Comparing methods with experiment: lattice constant a

CoGa3 (P42/mnm): calculated: DFT-PBEsol 6.191 Å; DFT-r2SCAN 6.179 Å; DFT (LDA) 6.102 Å; PBE0 6.184 Å; DFT-PBE 6.266 Å | measured: 6.23 Å; 6.242 Å (powder X-ray diffraction with Si internal standard)
NbGa3 (I4/mmm): calculated: DFT-r2SCAN 3.791 Å; DFT-PBEsol 3.773 Å; DFT-PBE 3.825 Å | measured: 3.79 Å (TiAl3 type (DO22)); 3.793 Å (293 K, diffraction)
(NH4)6Sb4(SO4)3F12 (P3): calculated: r2SCANh 16.99 Å; DFT (LDA) 16.63 Å; DFT-PBEsol 17.2 Å; HSEsol 17.1 Å; DFT-r2SCAN 17.01 Å | measured: 16.993 Å (trigonal, single crystal, 153 K, X-ray diffraction)
C15 ZrCo2: calculated: vdW-DF-cx 6.818 Å; DFT (LDA) 6.738 Å; r2SCAN+D3 6.909 Å; DFT-PBE 6.894 Å; DFT-PBEsol 6.803 Å | measured: 6.96 Å (polycrystal, X-ray diffraction at room temperature); 6.935 Å (MgCu2 type)